Computed values

compound	space group	case	theory	remark	result	measured
hexagonal diamond Si	-	(11-20) in-plane biaxial strain of +1%	spline MEAM (force field)	-	mean atomic volume 20 Å³/atom	unstrained Si (Fd-3m): volume = 20.02 Å³/atom (diffraction)
F6FeLa	Fm-3m	(110) in-plane biaxial strain of +1.6%	HSE	-	highest spin moment of any atom 4.295 Bohr magnetons; elastic strain energy 3.636 meV atom⁻¹; half-trace of the in-plane stress tensor (compression negative) 1.839 GPa	-
HSY	P6_3/mmc	(11-20) in-plane biaxial strain of -2%	SCAN0	-	calculated energy gap 3.8 eV	-
F2HfO6P2	P-3m1	-	GGA-PBEsol	doubtful	mh* (harmonic average over directions) 2.147 m0	-
LaScF6	Fm-3m	-	HSE	-	calculated energy gap 9.3 eV	-
h-MgO	-	8 GPa	GGA-PBEsol	-	calculated energy gap 3.6 eV	MgO (Fm-3m) at ambient pressure: band gap = 7.8 eV (direct)
AlFe2MoN	P4/mmm	-	SevenNet-l3i5 (machine-learned potential)	-	mean atomic volume 11 Å³/atom	-
AlNSc2V	P4/mmm	-	MACE-MPA-0 (machine-learned potential)	-	ΔEf -1.0 eV per atom	-
CoAuSn4	P4/mmm	-	GGA-PBEsol	-	frequency of the lowest Γ-point optical mode (negative values denote imaginary frequencies) 61.46 cm⁻¹; basal-plane resistivity due to electron-phonon scattering at 300 K 17.84 uOhm cm; c-axis ρe-ph at 300 K 16.89 uOhm cm; e-ph coupling constant 0.344; electronic mean free path at T = 300 K 8.961 nm	-
Rb2Se3Si	P-1	-	r²SCAN	-	ΔEf -1.2 eV per atom	-
CuPdSr2	R3m	(11-20) in-plane biaxial strain of -3%	r²SCAN	-	out-of-plane strain normal to (11-20) 1.961 %	-
BaSrZn4	Imm2	-	r²SCAN+D3(BJ)+SOC	-	mean atomic volume 24 Å³/atom	-